First-principles data

We ran GW (G₀W₀@HSE06) on Ga₂Si₂O₇ [C2/m] and found that its theoretical minimum direct band gap is 6.942 eV.
We ran PBE0-1/3 on Zn₃Se₂Te [I4̄m2] and found that its theoretical minimum direct band gap is 3.201 eV and its 50th-percentile optical transition energy is 7.220 eV.
We ran DFT-HSE06 on Cu₂CdGeS₂Te₂ [Fmm2] and found that its theoretical minimum direct band gap is 0.858 eV.
When Mg₂Cd₃ZnS₆ [P2/m] (ε_[001] = -1%, uniaxial) is calculated with HSE06@PBE, the theoretical minimum direct band gap is 1.859 eV.
We ran B3PW91 on Sn₄GeS₄Se₆ [P3m1] and found that its theoretical minimum direct band gap is 1.530 eV.
We ran MGGAC on Mg₂CdSn₃O₆ [Cm] ([100], [010] shear strain component = +6.75%) and found that its theoretical minimum direct band gap is 2.436 eV.
We ran evGW@r2SCAN on CuNbO₃ [P2₁/c] (+2% biaxial strain parallel to (001), zero out-of-plane strain) and found that its theoretical minimum direct band gap is 1.861 eV and its 50th-percentile optical transition energy is 5.749 eV. As measured, unstrained CuNbO3 (C2/m) has a smallest direct gap of 2.09 eV (powder, diffuse reflectance).
When InAl4PSb4 [I-4] is calculated with PBEsol+D3, the theoretical minimum direct band gap is 1.295 eV.
We ran evGW0@r2SCAN on NaLiV₂Se₃S [C2/m] (biaxially strained by +3% in the (001) plane) and found that its theoretical minimum direct band gap is 1.018 eV.
We ran HSE12s on Be2SnPbAs4 [I-4] (at 4 GPa) and found that its theoretical minimum direct band gap is 0.842 eV.
We ran DD-PBE0 on CaMgPH [R3̄m] (biaxially strained by +2% in the (0001) plane) and found that its theoretical minimum direct band gap is 3.181 eV.
When BaPbMo₂O₈ [I4̄] is calculated with revTPSS, the theoretical minimum direct band gap is 3.719 eV.